With DFT-r2SCAN, we obtain for Rb4BiAsSb4 (space group Fmm2, No. 42) an electron band mass of 0.59 m₀. As measured, unstrained LaCuO3 (R-3c) has a volume of 11.54 Å³/atom (diffraction). With DFT-PBEsol, we obtain for rhombohedral LaCuO3 (-1.5% equibiaxial strain in (10-10)) a cell volume per atom of 11.1 A^3/atom. Calculations on Si2GeSn (space group P3m1, No. 156) with DFT-HSE06 yield a formation enthalpy of 0.12 eV atom⁻¹. When MgZnO2 (alloy, P63mc) is measured, the band gap is 4.5 eV (film). Calculations on MgZnO2 (space group P-4m2, No. 115) (-4.5% equibiaxial strain in (001)) with DFT-PBEsol yield a calculated band gap of 1.59 eV. With PBEsol+U, we obtain for LaFeF6 (space group Fm-3m) (-0.8% biaxial strain in the (110) plane) a largest atomic spin magnetic moment of 4.524 Bohr magnetons. Calculations on SbB3N4 (space group P-4m2, No. 115) with PET-OMat-S (machine-learned potential) (remark: without LO-TO splitting) yield a highest phonon wavenumber at q = 0 (without LO–TO splitting) of 1063 cm⁻¹. With DFT-PBEsol, we obtain for SrAl2C2 (space group P-3m1, No. 164) (remark: doubtful) an ε(0) of 22.6. With DFT-r2SCAN, we obtain for SrCaBr2 (space group R-3m, No. 166) (+3% axial strain in the [1-100] direction) a lattice parameter c of 29.04 Å, a ρ_calc of 2.911 g/cm³, an average nearest-neighbor distance of 3.080 Å, a shortest Br–neighbor distance in the first coordination shell of 3.048 Å, a longest Br–neighbour distance in the first coordination sphere of 3.173 Å and an average lateral strain of -0.689 %. With DD-RSH-CAM, we obtain for CdSiN2 (space group I-42d, No. 122) (-1.2% equibiaxial strain in (001)) a calculated minimum vertical band gap of 4.210 eV. With DFT-r2SCAN, we obtain for orthorhombic WO3 (space group Pbcn, No. 60) (-0.5% axial strain in the [100] direction) a lowest optical phonon frequency at Γ (imaginary shown as negative) of -30.39 cm⁻¹. Calculations on AuPd4 (space group I4/mmm) with PET-MAD-S 1.6 (machine-learned potential) (remark: without LO-TO splitting) yield a highest phonon wavenumber at q = 0 (without LO–TO splitting) of 185 cm⁻¹. Calculations on Y3SbBi2 (space group P-3m1, No. 164) with r2SCAN+SOC yield a formation enthalpy of -1.22 eV atom⁻¹. With DFT (LDA), we obtain for Be2Ti (space group P6/mmm, No. 191) a density of states N(E) averaged over approximately E_F ± 0.2 eV of 0.689 states/eV per atom and a mean Fermi speed of 3.529 10⁵ m/s. Calculations on BaSrCdB2O6 (space group Cm) with DFT-PBEsol yield a formation enthalpy of -2.52 eV atom⁻¹. With DFT-r2SCAN, we obtain for Ga3AlN2SbP (space group Cm, No. 8) an average bond length from P to its 4 closest atoms of 2.397 Å and an average bond length from Sb to its 4 closest atoms of 2.573 Å. With DFT-PBEsol, we obtain for Mg2CdHgSe4 (space group Pm, No. 6) (keeping the Mg2CdHgTe4 lattice) (remark: without LO-TO splitting) a highest phonon wavenumber at q = 0 (without LO–TO splitting) of 268 cm⁻¹. Calculations on ZnSbInS4 (space group Imma, No. 74) with DD-r2SCANH yield a calculated band gap of 1.04 eV. Calculations on MgZn5S4Te2 (space group Cm) with r2SCAN+rVV10 yield an electron band mass of 0.19 m₀. With AM05+U+SOC, we obtain for CoPt3O6 (space group Cmmm) (at 8 GPa) (remark: not the ground state) a largest atomic spin magnetic moment of 2.768 Bohr magnetons and a magnitude of the largest atomic orbital magnetic moment of 0.249 Bohr magnetons. Calculations on Co2Sn2Si (space group P-3m1, No. 164) with MACE-MPA-0 (machine-learned potential) yield a C11 of 176.1 GPa, a C12 of 80.62 GPa, a C13 of 56.05 GPa, a C33 of 79.93 GPa and a C44 of -10.55 GPa. Calculations on CaAgSbO4 (space group I-4, No. 82) with DFT-PBEsol yield a ρ_calc of 4.119 g/cm³, an average nearest-neighbor distance of 2.005 Å, a lattice parameter a of 5.633 Å, a lattice parameter c of 8.480 Å and a mean distance between the antimony site and the 4 closest atoms of 1.890 Å. Calculations on C2GeSi7 (space group R3m, No. 160) with DFT-PBEsol yield a formation enthalpy of 0.30 eV atom⁻¹. Calculations on NaAsSe3 (space group C2/m, No. 12) with DFT-PBEsol (remark: doubtful) yield an ε(0) of 39.2. Calculations on Ag2AuSbTe4 (space group I-42m, No. 121) with PET-OMAD-S (machine-learned potential) yield a cell volume per atom of 32.0 A^3/atom.